Simulation summary

1. hP6-WB2, (20-21) slab: DFT (r2SCAN) work function Φ 4.5 eV
2. Ca3Zn4ON4 [R-3m], (01-18) slab: DFT (r2SCAN) surface energy per unit area 0.9 J/m²
3. Tl2Pb2VO5 [P2_1/m]: r²SCAN+U computed direct band gap 1.12 eV, computed electronic band gap Eg with SOC included 1.04 eV
4. Na2Si2O5 [P2_1/c]: DFT (r2SCAN) ε_inf 2.30, lowest optical phonon frequency 57 cm⁻¹, highest zone-centre vibrational frequency including the LO shift 1172 cm⁻¹, inverse effective dielectric constant (1/ε∞ − 1/ε_0) 0.234
5. PF3·2HF [P1], (010) slab: r²SCAN+rVV10 surface energy per unit area 0.1 J/m²
6. ZnSb2 [P2_1/c]: r²SCAN+rVV10 theoretical density 5.60 g/cm^3, E_hull (compound itself excluded from the hull) -20 meV atom⁻¹, cohesive energy per atom 2.46 eV atom⁻¹
7. B2PN [I-42d]: DFT (r2SCAN) formation energy -0.5 eV atom⁻¹
8. AgZnSe2 [P-4m2]: DFT (r2SCAN) minimum plasma energy over polarizations 0.54 eV, intermediate-to-maximum principal plasma frequency ratio 1, planar-surface αs 61 %, luminous transmittance in daylight (10 nm film) 91 %, −Re(ε)/Im(ε) at a wavelength of 633 nm 0.00, R at 633 nm 15 %
9. Y3NTe3 [P2_1/c]: strained cells' stresses (r²SCAN+rVV10) longitudinal elastic constant supplied to AMSET 86 GPa
10. RbAuO2 [Pmmm]: DFT (r2SCAN) modulus of rigidity 25 GPa, E 66 GPa
11. ZnGeN2 [I-42d]: DFT (r2SCAN) cell volume per atom 11 Å^3/atom [measured: ZnGeN2 (Pna21): volume = 11.40 Å³/atom (diffraction)]
12. LiCd2 [Immm]: DFT (r2SCAN) modulus of rigidity 17 GPa, E 45 GPa
13. LiNi6O7 [R-3]: DFT (r2SCAN) compression modulus 196 GPa
14. CsGaSBr2 [P-1], temperature: 300: Boltzmann equation in the hybrid HSE06 mode-averaged relative phonon linewidth ⟨Γ/ω⟩ (HSE06 + BTE, 300 K) 24.19 %
15. BaCaMgWN4 [P21/c], temperature: 300: Boltzmann equation in r²SCAN r2SCAN BTE lattice thermal conductivity at 300 K, averaged over x, y and z 2.83 W m-1 K-1, smallest principal value of the lattice thermal conductivity tensor at 300 K from the Boltzmann transport equation with r²SCAN 1.79 W m-1 K-1, lattice thermal conductivity anisotropy ratio κ_max/κ_min at 300 K (BTE, r2SCAN) 2.11, average frequency-normalised phonon broadening at 300 K at the r2SCAN level 2.5 %, relative coherence contribution to the lattice thermal conductivity at 300 K (BTE, r2SCAN) 13.24 %
16. MnIr4Ga6Ge2 [I4_122], double counting: fixed, bands: r2scan, kelvin: 600: r²SCAN+DMFT at 600 K with a fixed double counting relative change in ρ at one-tenth of the assumed scattering rate 30 %, κel (DMFT, PM phase, T = 600 K) 3.6 W m-1 K-1
17. TiTaO3N [P2_1], (101) slab: DFT (r2SCAN) surface energy per unit area 1.2 J/m²
18. Lu3ZnAs3Te [I-43m]: DFT (r2SCAN) total magnetic moment per atom 0.0 μB/atom
19. MgIn2P4 [I-42d], temperature: 300, grain: 20: r²SCAN+rVV10 r2SCAN Boltzmann-transport lattice thermal conductivity κl along the best-conducting direction at 300 K 6.89 W m-1 K-1, Tr(κL)/3 of the isotopically pure material at 300 K (BTE, r2SCAN functional) 6.44 W m-1 K-1, 4-phonon to total scattering rate ratio for heat-carrying modes (phonon BTE, r2SCAN, 300 K) 10.3 %, mean free path above which phonons carry half of the heat at 300 K (Boltzmann transport, r²SCAN) 241.1 nm, lattice thermal conductivity along the a axis at 300 K from the Boltzmann transport equation with r2SCAN 6.19 W m-1 K-1, b-axis κl at T = 300 K obtained by solving the BTE with the r²SCAN functional 6.19 W m-1 K-1
20. ordered Ga0.25Al0.75As [P-43m]: hybrid DFT (HSE06) computed direct band gap 2.07 eV, computed electronic band gap Eg with SOC included 1.78 eV, theoretical density 4.08 g/cm^3, E_hull (compound itself excluded from the hull) 3 meV atom⁻¹ [measured: Ga0.25Al0.75As (alloy, F-43m): smallest direct gap = 2.42 eV (300 K, Schottky barrier photoresponse), band gap = 2.0 eV (300 K, indirect, Schottky barrier photoresponse)]
21. hcp Ag [P6_3/mmc], (10-11) slab: DFT (r2SCAN) work function Φ 4.2 eV [measured: Ag (Fm-3m): work function = 4.7 eV (mean of literature values)]
22. BiGeTe3 [Cmc21]: r²SCAN+rVV10 cell volume per atom 34 Å^3/atom
23. CsZnInAs2 [I-4m2]: HSE06+D3 formation energy -0.5 eV atom⁻¹
24. CaAl4Ti5N10 [P3m1]: DFT (r2SCAN) compression modulus 233 GPa
25. Cd4SbPI2 [Pc]: r²SCAN+rVV10 formation energy -0.3 eV atom⁻¹
26. Tl2Ca2O5 [C2/m]: hybrid DFT (HSE06) computed direct band gap 1.74 eV
27. Mg4CrS5 [Cc]: DFT (r2SCAN) (remark: the magnetic order is undecided) largest atomic magnetic moment 3.49 μB, saturation magnetisation μ_0M_s 0.27 T, E(lowest non-FM order) − E(FM) 0.0 meV per magnetic atom
28. Suzuki-type Na6MgBr8: DD-RSH-CAM with spin-orbit coupling computed difference between the lowest direct and fundamental band gaps (E_dir − Eg) in DD-RSH-CAM 0.00 eV
29. LaZnGeH [P3m1], temperature: 300: hybrid DFT (HSE06) κph at 300 K along the most thermally conductive direction, from the BTE at the HSE06 level 8.73 W m-1 K-1, isotopically pure mean κL at 300 K (HSE06, BTE) 8.23 W m-1 K-1, four-phonon scattering rate normalized to the total rate for heat-carrying phonons at 300 K (BTE at the HSE06 level) 8.8 %, Λ at κ_cum/κL = 0.5 (HSE06 phonon BTE, 300 K) 41.4 nm, BTE-calculated a-axis lattice thermal conductivity κL at T = 300 K at the HSE06 level 8.73 W m-1 K-1, HSE06 phonon thermal conductivity in the b direction at 300 K from Boltzmann transport theory 8.73 W m-1 K-1
30. ErScZr2Ru4 [P4/mmm]: DFT (r2SCAN) formation energy -0.7 eV atom⁻¹
31. Cs4Pt [Cmcm]: DFT (r2SCAN) (remark: the magnetic order is undecided) total magnetic moment per atom 0.0 μB/atom
32. LiBeSb [R3m]: hybrid DFT (HSE06) electron density-of-states effective mass (HSE06) 2.47 mₑ, HSE06 Fermi surface complexity factor for electrons 14.5, minimum eigenvalue of the electron effective mass tensor at the HSE06 level 0.29 mₑ, HSE06 conduction-band effective mass in the heavy-mass direction 2.78 mₑ, smallest HSE06-calculated vertical energy difference between the electron band and the next band near the CB edge 0.09 eV, assured HSE06 conduction-band complexity factor 14.5